Computed values

PBE run on GaAlO3 (R-3), +1.2% uniaxial strain along [0001] finished: mean strain normal to the load axis = -0.236 %
MACE-MPA-0 (machine-learned potential) run on cubic TiGe (Fm-3m, cubic) finished: Hill shear modulus = 45.38 GPa, Young's modulus (Voigt–Reuss–Hill average) = 121.8 GPa, C11 = 304.9 GPa, C12 = 39.50 GPa, C44 = 17.68 GPa, Poisson's ratio (Voigt–Reuss–Hill average) = 0.341
r2SCAN run on In2Ga3Sb3N8 (Pm), on the lattice of In2Ga3Al3N8 finished: mean NN distance = 1.930 angstrom, average distance from the Sb site to its 4 nearest neighbors = 2.126 angstrom
r2SCAN run on B3 AlSb, -1.2% biaxial strain in the (001) plane finished: atomic volume = 29.2 Å³ per atom [lab value: unstrained AlSb (F-43m): volume = 28.86 Å³/atom (diffraction)]
PBE run on monoclinic YSc₂In₂N₅ (Cm, monoclinic), -3% biaxial strain in the (001) plane finished: average in-plane normal stress (+ tensile, − compressive) = -11.39 GPa
LDA run on RuGe (Pm-3m), +2.4% uniaxial strain along [001] finished: calculated bandgap = 0.00 eV [lab value: unstrained RuGe (B20 cubic, P213): band gap = 0.15 eV (ceramic, electrical resistivity)]
PBE run on tetragonal La₂Bi (I4/mmm, tetragonal), +2.25% biaxial strain in the (001) plane, other dimensions held finished: DOS near EF (about ±0.2 eV) = 1.378 states/eV per atom
PBE run on BiSbSeTe₂, two-dimensional (2D) nanosheet, +3.2% uniaxial strain in its plane, at right angles to a shortest lattice vector finished: mean NN distance = 3.043 angstrom, vertical height h between the lowest and highest atoms = 7.099 angstrom, smallest first-neighbour distance of bismuth = 3.063 angstrom, longest Bi bond length in the first coordination shell = 3.139 angstrom, transverse in-plane strain ε_trans = -0.627 %
PBEsol run on ZnSc₂O₄ spinel, +1% biaxial strain in the (001) plane finished: atomic volume = 11.8 Å³ per atom
PBEsol run on monoclinic La₄Y₂O₉ (C2/m, monoclinic), -1.5% biaxial strain in the (001) plane finished: harmonic mean of the directional hole effective masses = 1.567 mₑ, total energy per atom referenced to zero strain = 5.634 meV atom⁻¹, average in-plane normal stress (+ tensile, − compressive) = -3.851 GPa
PBE run on hexagonal Mn₃Ni₃GeP₂ (P-6, hexagonal) finished: magnetic moment per atom = 0.86 μB per atom
SevenNet-l3i5 (machine-learned potential) run on orthorhombic LaNiAl₂ (Cmmm, orthorhombic), +1.5% biaxial strain in the (001) plane finished: atomic volume = 20.6 Å³ per atom